Computed values

At the PET-OMat-S (machine-learned potential) level, a neutral Si vacancy (site 3 of 3) in ZrSi5C6 (R3) (24-atom cell, from the pure elements) shows a formation energy of 7.39 eV. At the DFT (PBE) level, chalcopyrite MgSiP2 (I-42d) shows a volume of 21.2 Å³ per atom. When it is measured, the volume is 20.65 Å³/atom (diffraction). At the DFT (PBE) level, a neutral Cd vacancy in CdMnS2 (R3m) (28-atom cell, from the pure elements) (remark: doubtful: it includes the strain energy of another functional's geometry) shows a formation energy of 1.91 eV. According to DFT (PBEsol), the point defect Va_Ga^× (site 2 of 3) in monoclinic Ga3AlN4 (#8) (32-atom cell) has a mean outward shift of the defect site's first shell of neighbours of 0.186 Å and a largest shift of a host atom of 0.223 Å. According to DFT-LDA, the point defect Si_Pd^× (site 1 of 2) in monoclinic RuCoPd2Si8 (#10) (24-atom cell) has a mean outward shift of the defect site's first shell of neighbours of 0.035 Å and a largest shift of a host atom of 0.056 Å. At the DFT (PBEsol) level, a (110) surface slab of Sn (about 12 Å thick, with In for the outermost Sn) shows a mean distance to the nearest neighbour of 2.988 Å, a height between the outermost atoms of 10.26 Å and a distance from a replaced site to the nearest atom of the rest of the film of 3.016 Å. According to HSE06 hybrid DFT, monoclinic ScInGe2O7 (#5) has a calculated band gap of 4.46 eV. According to DFT (PBE), tetragonal SrCaSn2O6 (#121) has an electron effective mass of 0.29 electron masses.